Computed values

crystal & space group & expt. & method & remark & result \\
\hline
α-GeTe & - & shear modulus 20 GPa (resonant ultrasound spectroscopy at room temperature), Young's modulus 58.5 GPa (rhombohedral, ceramic, 300 K, derived from ultrasonic sound velocities) & PET-OMAD-S (machine-learned potential) & - & shear modulus (Hill average) 27.15 GPa; Young's modulus (Hill average) 66.45 GPa; elastic constant C11 87.61 GPa; elastic constant C12 20.01 GPa; elastic constant C13 28.04 GPa; elastic constant C33 46.01 GPa \\
Na$_{2}$TaNbO$_{6}$ & R3, No. 146 & - & SevenNet-l3i5+D3(BJ) (machine-learned potential) & - & shear modulus (Hill average) 54.39 GPa; Young's modulus (Hill average) 141.8 GPa; highest zone-centre vibration of the computed cell 905.2 cm⁻¹; Poisson's ratio (Hill average) 0.304; longitudinal speed of sound in a polycrystal 5.813 km/s; transverse speed of sound in a polycrystal 3.086 km/s \\
K$_{4}$AgAuAs$_{2}$ & C2/m, No. 12 & - & PET-OMAD-S+D3(BJ) (machine-learned potential) & - & shear modulus (Hill average) 15.35 GPa; Young's modulus (Hill average) 38.67 GPa; highest zone-centre vibration of the computed cell 233.2 cm⁻¹; energy of mixing from K2AgAs and K2AuAs in the Cmcm structure -2.379 meV/atom; Poisson's ratio (Hill average) 0.260; longitudinal speed of sound in a polycrystal 3.138 km/s \\
SrCdSnH$_{2}$ & P3m1, No. 156 & - & r2SCAN meta-GGA & doubtful & shear modulus (Hill average) 24.49 GPa; Young's modulus (Hill average) 60.68 GPa; elastic constant C11 86.77 GPa; elastic constant C12 35.52 GPa; elastic constant C13 19.54 GPa; elastic constant C33 47.76 GPa \\
luzonite-type InGa$_{3}$N$_{4}$ & - & - & GFN1-xTB (tight binding) & - & shear modulus (Hill average) 45.05 GPa; Young's modulus (Hill average) 116.4 GPa; energy of mixing from InN and GaN in the F-43m structure -50.88 meV/atom; Poisson's ratio (Hill average) 0.292; Vickers hardness (empirical estimate) 6.803 GPa; longitudinal speed of sound in a polycrystal 5.184 km/s \\
CsRbAgSbCl$_{6}$ & F$\bar{4}$3m, No. 216 & - & PET-OMAD-S+D3(BJ) (machine-learned potential) & - & shear modulus (Hill average) 11.49 GPa; Young's modulus (Hill average) 30.87 GPa; highest zone-centre vibration of the computed cell 286.2 cm⁻¹; Poisson's ratio (Hill average) 0.344; longitudinal speed of sound in a polycrystal 3.522 km/s; transverse speed of sound in a polycrystal 1.719 km/s \\
CoAl$_{2}$ & P$\bar{3}$m1, No. 164 & - & SevenNet-l3i5 (machine-learned potential) & - & shear modulus (Hill average) 33.36 GPa; Young's modulus (Hill average) 92.95 GPa; elastic constant C11 172.1 GPa; elastic constant C12 112.2 GPa; elastic constant C13 122.3 GPa; elastic constant C33 294.5 GPa \\
LaThZn & Ima2, No. 46 & - & PET-MAD-S 1.6 (machine-learned potential) & doubtful: it relaxed to a cell whose proportions differ from the given one's by over 8% & shear modulus (Hill average) 14.89 GPa; Young's modulus (Hill average) 40.37 GPa; highest zone-centre vibration of the computed cell 136.4 cm⁻¹; Poisson's ratio (Hill average) 0.356; longitudinal speed of sound in a polycrystal 2.767 km/s; transverse speed of sound in a polycrystal 1.310 km/s \\
MgCd$_{2}$ZnSe$_{4}$ & I$\bar{4}$, No. 82 & - & MACE-MPA-0 (machine-learned potential) & - & shear modulus (Hill average) 16.65 GPa; Young's modulus (Hill average) 44.38 GPa; elastic constant C11 56.97 GPa; elastic constant C12 37.99 GPa; elastic constant C13 38.00 GPa; elastic constant C33 56.60 GPa \\
bcc Fe & Im$\bar{3}$m, No. 229 & shear modulus 82 GPa (α, 293 K), Young's modulus 211 GPa (bcc), C11 226 GPa (α, 298 K), C12 146 GPa (single crystal, derived from measured Young's and shear moduli), C44 116 GPa (α, 298 K), Poisson's ratio 0.291 (bcc) & MACE-MPA-0 (machine-learned potential) & - & shear modulus (Hill average) 98.90 GPa; Young's modulus (Hill average) 255.5 GPa; elastic constant C11 292.3 GPa; elastic constant C12 160.6 GPa; elastic constant C44 129.9 GPa; Poisson's ratio (Hill average) 0.292 \\
Zn3CdTeSe2S & Cm & - & Stillinger-Weber (force field) & - & shear modulus (Hill average) 32.00 GPa; Young's modulus (Hill average) 83.15 GPa; highest zone-centre vibration of the computed cell 408.7 cm⁻¹; energy of mixing from Zn4TeSe2S and Cd4TeSe2S in the P-42m structure 10.02 meV/atom; Poisson's ratio (Hill average) 0.299; longitudinal speed of sound in a polycrystal 4.605 km/s \\
Cu2InAlO4 & C2/m & - & GGA-PBE & - & shear modulus (Hill average) 52.37 GPa; Young's modulus (Hill average) 139.8 GPa; Poisson's ratio (Hill average) 0.335; longitudinal speed of sound in a polycrystal 6.116 km/s; transverse speed of sound in a polycrystal 3.049 km/s \\